compound  symmetry  system  theory  remark  volume [Å^3/atom]  measured
MgAg₂SiS₄  I4̄, tetragonal  -  LDA  -  20.5  -
Ga₂Al₂P₃As  R3m, rhombohedral  -  mBEEF  -  21.0  -
stannite Cu₂CdSnS₄  -  under 3 GPa  r²SCAN  -  20.4  -
Ti₄AuAsO₂  P6̄m2, hexagonal  -  GGA-PBEsol  -  12.9  -
Hf2GeN4  I-42d  +1.2% uniaxial strain along [001]  r²SCAN  -  12.8  -
BaZnTe₂O₇  Ama2, orthorhombic  under biaxial strain of -3% in the (001) plane  MACE-MPA-0 (machine-learned potential)  -  14.3  unstrained BaZnTe2O7 (Ama2): volume = 14.12 Å³/atom (296 K, diffraction)
Zr₆ScGa₂C₃  C2/m, monoclinic  -  MACE-MPA-0 (machine-learned potential)  -  17.6  -
In₆NPSb₄  Pmm2, orthorhombic  -  r²SCAN  -  29.5  -
Gd₂B  R3̄m, rhombohedral  -  PBEsol+U  -  24.6  -
CdZn₄S₂Te₃  Cm, monoclinic  -  PET-OMAD-S+D3(BJ) (machine-learned potential)  -  24.4  -
Ca₄AsP₁₁  P1, triclinic  -  r²SCAN  -  22.4  -
SrMoSe₄  I4₁/a, tetragonal  -  r²SCAN  -  30.0  -
CuC₄N₃  Ima2, orthorhombic  -  PET-OMAD-S+D3(BJ) (machine-learned potential)  doubtful: it relaxed to a cell whose proportions differ from the given one's by over 8%  13.4  -
RbNaMg₂As₂  P4mm, tetragonal  -  PET-OMAD-S (machine-learned potential)  -  26.2  -
Ba2Zn3Ag  R-3m  -  SevenNet-l3i5 (machine-learned potential)  -  26.0  -
tetragonal PbTiO₃  -  -  PET-MAD-S 1.6+D3(BJ) (machine-learned potential)  doubtful: it relaxed to a cell whose proportions differ from the given one's by over 8%  12.6  volume = 12.68 Å³/atom (298 K, diffraction)
Cu₃Rh₂Pt  P3m1, trigonal  -  mBEEF  -  12.8  -
Al4Se3S2  C2/m  -  GGA-PBEsol  -  19.3  -
SrMgAl4  P6/mmm  -2% uniaxial strain along [11-20]  mBEEF  -  22.2  -
Cd2Sn2AsSb3  C2  -1.5% uniaxial strain along [100]  HSE  -  32.8  -
Hg₂ZnSeTe₂  Imm2, orthorhombic  [100] axis strained uniaxially by -3.6%  GGA-PBEsol  -  29.8  -
Sn₂Ge₃S₂Se₃  R3m, rhombohedral  under 1 GPa  HSE  -  23.4  -
AgAlSiS₄  I4̄, tetragonal  under biaxial strain of -0.5% in the (001) plane  LDA  -  20.5  -
ZnTiO3  P-1  +1% biaxial strain in the (001) plane  GGA-PBEsol  -  14.2  -